DFT results

Calculations on ZrGeSi$_{2}$O$_{8}$ (space group C2) (-1.5% (100) biaxial strain) with rigid-ion Morse (force field) yield a volume of 15.6 Å³ per atom. When unstrained Bi3Se4 (R-3m) is measured, the volume is 29.67 Å³/atom (diffraction). Calculations on Bi$_{3}$Se$_{4}$ (space group R$\bar{3}$m) (under uniaxial strain of +0.8% in the [11$\bar{2}$0] direction) with PBE+D3(BJ) yield a volume of 28.3 Å³ per atom. In the lab, unstrained BP (F-43m) shows a volume of 11.68 Å³/atom (diffraction). With GFN1-xTB (tight binding), we obtain for wurtzite boron phosphide (space group P6$_{3}$mc) (-1% (0001) biaxial strain) a volume of 11.8 Å³ per atom. Calculations on iodine trifluoride (space group Cmc2$_{1}$) with LDA (remark: doubtful) yield a volume of 15.2 Å³ per atom.